Calculated properties

Q: What does r2SCAN meta-GGA give for TaMnGa4Al2 (P-4m2)?
A: The shear modulus G is 69 GPa and the elastic modulus is 171 GPa.

Task: estimate the r2SCAN meta-GGA result for ditantalum boride (01-13) (P-3m1).
Answer: electron work function 4.06 eV

Task: estimate the r2SCAN meta-GGA result for perovskite dysprosium orthogallate (remark: 4f moments left out).
Answer: net magnetic moment μ 0.00 Bohr magnetons per atom

Task: estimate the r2SCAN meta-GGA result for GaAg<sub>20</sub>Co<sub>17</sub>Ge<sub>3</sub> (P-3).
Answer: calculated density 9.68 g cm⁻³, decomposition energy (negative if stable) 88 meV atom⁻¹, E<sub>coh</sub> per atom 3.65 eV/atom and total density of states (TDOS) at E<sub>F</sub> 0.48 per eV per atom

Experiment gives NbSe2 (P63/mmc) a bulk modulus of 41 GPa.
Task: estimate the r2SCAN+rVV10 result for 2H-niobium diselenide.
Answer: K<sub>0</sub> 45 GPa

Task: estimate the DD-r2SCANH with spin-orbit coupling result for InAlB<sub>2</sub>O<sub>6</sub> (C2).
Answer: bandgap difference (lowest direct − fundamental, DD-r2SCANH) 0.12 eV

Q: What does r2SCAN meta-GGA give for Hf<sub>2</sub>MnO<sub>5</sub> (001) (Cmcm)?
A: The surface energy σ is 1.03 J m⁻².

Q: What does r2SCAN meta-GGA give for ZnCa<sub>2</sub>O<sub>3</sub> (310) (Cmc2<sub>1</sub>)?
A: The surface energy σ is 0.80 J m⁻².

Task: estimate the r2SCAN meta-GGA result for the (001) surface of SrAl3 (Cmcm).
Answer: electron work function 3.58 eV

Q: What does r2SCAN meta-GGA give for Sc7Al (P-3m1)?
A: The shear modulus G is 38 GPa and the elastic modulus is 95 GPa.

Task: estimate the r2SCAN+rVV10 result for the (100) surface of InAlP2 (P41212).
Answer: VBM depth below vacuum 5.80 eV

Task: estimate the HSE06 hybrid DFT result for Mo<sub>8</sub>RuMg<sub>23</sub>O<sub>48</sub> (P1).
Answer: V/N 10.4 Å^3/atom

Q: What does r2SCAN meta-GGA give for Ga<sub>4</sub>Pt<sub>3</sub>Fe (R3)?
A: The V/N is 14.7 Å^3/atom.

Experimentally, CeTe2O6 (P21/c) has a volume of 15.12 Å³/atom (diffraction).
Q: What does r2SCAN meta-GGA give for CeTe<sub>2</sub>O<sub>6</sub> (Pbcn)?
A: The V/N is 15.2 Å^3/atom.

Experimentally, Zn2SiO4 (willemite, R-3) has a band gap of 5.4 eV and a density of 3.9 g/cm³.
Task: estimate the HSE06 hybrid DFT result for Zn2SiO4-III (Pnma).
Answer: calculated smallest direct band-gap energy E<sub>g</sub>,dir 4.66 eV, calculated density 4.20 g cm⁻³ and decomposition energy (negative if stable) 13 meV atom⁻¹

Task: estimate the r2SCAN meta-GGA result for AlAcO<sub>3</sub> (Pm-3m).
Answer: net magnetic moment μ 0.00 Bohr magnetons per atom

Task: estimate the r2SCAN meta-GGA result for Hf<sub>5</sub>SiN<sub>3</sub> (P6<sub>3</sub>mc).
Answer: calculated density 12.47 g cm⁻³, E<sub>coh</sub> per atom 7.06 eV/atom and total density of states (TDOS) at E<sub>F</sub> 0.223 per eV per atom

Task: estimate the r2SCAN meta-GGA result for KSiAsTe (Pca2<sub>1</sub>).
Answer: ΔH<sub>f</sub> -0.54 eV/atom

Q: What does r2SCAN meta-GGA give for stannite copper zinc germanium sulfide (001) (remark: may be polar)?
A: The surface energy σ is 1.30 J m⁻².

In the lab, PbAl2O4 (phase not stated) shows a refractive index of 1.91 (at 589 nm, middle principal value).
Task: estimate the r2SCAN, of the electrons alone, at long wavelengths result for lead aluminate (Cm).
Answer: optical birefringence 0.028 and index of refraction (n) 1.926

Q: What does r2SCAN meta-GGA give for In<sub>13</sub>Sr<sub>19</sub> (P4/m) (remark: the magnetic order is undecided)?
A: The net magnetic moment μ is 0.03 Bohr magnetons per atom.

Task: estimate the r2SCAN meta-GGA result for Ti<sub>2</sub>HgOTe<sub>2</sub> (P4/mmm).
Answer: net magnetic moment μ 0.00 Bohr magnetons per atom

Task: estimate the r2SCAN+U result for BaBiMn3AlO7 (P31c).
Answer: ΔH<sub>f</sub> -2.32 eV/atom

Task: estimate the the study of adsorption in BEEF-vdW (on RPBE's structures) result for InPt<sub>4</sub>Ge<sub>3</sub> (110) (Cmc2<sub>1</sub>) (slab: large).
Answer: standard deviation of the hydrogen adsorption energy over the BEEF-vdW ensemble 0.06 eV, BEEF-vdW ensemble spread in ΔE<sub>ads</sub>(CO) 0.15 eV and BEEF-vdW ensemble uncertainty in the adsorption energy difference between H and CO 0.14 eV

Q: What does HSE06 hybrid DFT give for MgBiLa<sub>3</sub>O<sub>4</sub> (I4mm)?
A: The calculated smallest direct band-gap energy E<sub>g</sub>,dir is 0.83 eV.

Task: estimate the DFT (PBEsol) result for CuLaSb<sub>2</sub> (P4/nmm).
Answer: shear modulus G 33 GPa and elastic modulus 85 GPa

Task: estimate the r2SCAN+rVV10 result for GaMg<sub>2</sub>NaTe<sub>4</sub> (11-1) (C2/m).
Answer: surface energy σ 0.29 J m⁻²

Task: estimate the r2SCAN meta-GGA result for the (111) surface of Ba3AgCdS3F3 (C222).
Answer: surface energy σ 0.54 J m⁻²

Task: estimate the r2SCAN+rVV10 result for BaSr2La2YTe6 (P-4m2).
Answer: calculated density 5.70 g cm⁻³, decomposition energy (negative if stable) 70 meV atom⁻¹, E<sub>coh</sub> per atom 4.67 eV/atom and total density of states (TDOS) at E<sub>F</sub> 0.42 per eV per atom

Q: What does r2SCAN meta-GGA give for AlRhF6 (P21/c)?
A: The calculated density is 4.57 g cm⁻³, the decomposition energy (negative if stable) is 22 meV atom⁻¹ and the E<sub>coh</sub> per atom is 4.61 eV/atom.

Task: estimate the r2SCAN meta-GGA result for CoMnNb (211) (Imma).
Answer: electron work function 4.05 eV

Task: estimate the r2SCAN meta-GGA result for Ca4CdO5 (C2/m).
Answer: V/N 23.6 Å^3/atom